First-principles data

We ran PET-OMat-S (machine-learned potential) on Ag3Au [P-3m1] and found that its frequency of the highest optical mode at Γ in the computed cell is 157.2 cm⁻¹ and its mixing energy relative to Au and Ag in the P63/mmc structure is -26.25 meV per atom.
We ran PBE+D3(BJ) on a 2D form of TlGaSSe [P3m1] (1L) and found that its average nearest-neighbor distance ⟨dNN⟩ is 2.539 Å, its thickness between the outermost atoms is 5.120 Å and its unit cell dimension a is 3.836 Å.
We ran PBE on a W2MoSi6(001) slab [C222] (thickness t = 6.6 Å) (remark: doubtful: it includes the strain energy of another functional's geometry) and found that its γ_surf is 2.07 J/m2.
We ran PBE on the (100) surface of LaSi2NbO8 [I-4m2] (10.4 Å film) and found that its γ_surf is 0.34 J/m2.
When MnVInB2 [C2/m] is calculated with PBE, the total magnetic moment per atom is 0.15 Bohr magnetons per atom.
When a GaAlBi2(11-20) slab [P3m1] (thickness t = 8.9 Å) is calculated with r2SCAN, the γ_surf is 0.38 J/m2.
We ran PBEsol on a neutral vanadium-on-Ga antisite in GaVC2 [R3m] (supercell of 28 atoms) and found that its total spin magnetic moment of the cell is 0.013 μB and its maximum local spin moment is 0.002 μB.
When neutral Va_Na in NaLiTaNbO6 [R3] (supercell of 40 atoms) is calculated with r2SCAN, the total spin magnetic moment of the cell is 1 μB and the maximum local spin moment is 0.080 μB.
When a 2D form of NbS2Cl2 [C2/m] (1L) is calculated with HSE06 (remark: doubtful: the step to a band edge, which was taken from another method's bands, may not hold here), the calculated band gap Eg is 2.68 eV. Experiment gives bulk NbS2Cl2 (C2/m) a band gap of 1.89 eV (single crystal, 298 K, indirect, optical absorption).
We ran ADP (force field) on hexagonal close-packed Ni and found that its volume is 10.9 A^3/atom. In the lab, Ni (Fm-3m) shows a volume of 10.94 Å³/atom (293 K, diffraction).
We ran PBEsol on a beta-MoGe2(110) slab (thickness t = 11.8 Å) and found that its D(E) averaged from about 0.2 eV below to about 0.2 eV above EF is 0.689 states/eV per atom.
We ran PBEsol+U on MoWO6 [P4mm] (remark: doubtful) and found that its CBM effective mass is 0.23 m0.
When neutral H_i in ZrHfS2Se2 [P-3m1] (pure-element reservoirs, 24-atom supercell) is calculated with PBE+D3(BJ), the defect formation energy is 0.62 eV.
We ran PBE on a MnNi2Ge2(001) slab [Cmcm] (thickness t = 5.0 Å) and found that its average nearest-neighbor distance ⟨dNN⟩ is 2.409 Å, its z_max − z_min of the slab's atomic positions is 2.980 Å and its smallest interatomic separation is 2.357 Å.
When BaNbO3 [Pm-3m] is calculated with PBE (remark: doubtful: it includes the strain energy of another functional's geometry), the E_f is -2.79 eV atom⁻¹.
When YSc2InN4 [C2/m] is calculated with PET-MAD-S 1.6+D3(BJ) (machine-learned potential), the E_f is -1.65 eV atom⁻¹.
We ran PBE on PdHfO3 [R-3] (remark: doubtful: the cell's symmetry or starting geometry may have kept it from a lower structure) and found that its average nearest-neighbor distance ⟨dNN⟩ is 2.085 Å and its smallest interatomic separation is 2.041 Å.
We ran PBE on a ZrPtGe(110) slab [F-43m] (thickness t = 6.5 Å) and found that its calculated band gap Eg is 0.00 eV.
When a ZrS2(001) slab [P21/c] (thickness t = 12.4 Å) is calculated with PBE (remark: doubtful: it includes the strain energy of another functional's geometry), the γ_surf is 0.82 J/m2.
When a neutral Ge vacancy (site 1 of 6) in Sc5Ta5Ge6 [Pm] (32-atom cell) is calculated with r2SCAN, the D(E) averaged from about 0.4 eV below to about 0.4 eV above EF is 0.603 states/eV per atom.
We ran MACE-MPA-0 (machine-learned potential) on Mo2CrWB16 [P-1] and found that its E_f is -0.17 eV atom⁻¹.
When Al substituting for Si (5-fold site) in LaIrSi3 [I4mm] (1 in 15) is calculated with r2SCAN, the unit cell dimension a is 4.295 Å, the c is 9.905 Å, the mean dopant-site bond length (CN = 5) is 2.633 Å and the relative change in volume per atom is 0.686 %.
When Ti3Hf2C2N3 [I4/mmm] is calculated with PBEsol, the D(E) averaged from about 0.4 eV below to about 0.4 eV above EF is 0.350 states/eV per atom.
We ran r2SCAN on BaSrHfSnO6 [P2/m] and found that its E_f is -3.13 eV atom⁻¹.
We ran PBE+D4 on Cl_O (site 3 of 6) in MgZn5O6 [P3m1] (1 in every 18 substituted) and found that its calculated maximum gap around the Fermi energy is 0.797 eV and its calculated electronic gap between occupied and empty levels is 0.000 eV.
When AlGa3PAs2Sb [Cm] is calculated with PET-OMat-S (machine-learned potential), the shear modulus (VRH average) is 37.34 GPa, the Young's modulus (Voigt–Reuss–Hill average) is 92.59 GPa, the frequency of the highest optical mode at Γ in the computed cell is 372.3 cm⁻¹, the formation energy referenced to the P-42m phases of Ga4PAs2Sb and Al4PAs2Sb is 0.712 meV per atom, the isotropic Poisson ratio (VRH) is 0.240 and the empirical Vickers hardness estimate is 5.638 GPa.
When Na4Mg4Sb3P [Cm] is calculated with HSE03, the calculated band gap Eg is 0.94 eV.
When a ferroelectric orthorhombic HfO2(100) slab (thickness t = 10.4 Å) is calculated with PW91, the electron affinity (EA) is 3.02 eV. When HfO2 (phase not stated) is measured, the electron affinity is 2.7 eV.
We ran PBE on InGaZnO4 [R3m] and found that its volume is 12.2 A^3/atom.
When Si_Sb in a sheet of BiSbSeTe2 (1 in every 4 substituted) is calculated with PET-OMat-S (machine-learned potential), the ΔE_sub is 0.87 eV.
When a (010)-oriented film of TaNb3Ru4 (around 12 Å in thickness, indices relative to the ordered structure's axes, outermost Nb exchanged for V) is calculated with rev-vdW-DF2, the D(E) averaged from about 0.2 eV below to about 0.2 eV above EF is 0.924 states/eV per atom.
We ran HSE06 on a sheet of TiS3 [P21/m] (3 layers) (remark: doubtful: the run may have ended in a false, metastable or unconverged electronic or spin state) and found that its calculated band gap Eg is 1.08 eV. Measurements on bulk TiS3 (P21/m) find an optical gap of 1.0 eV (rounded literature value).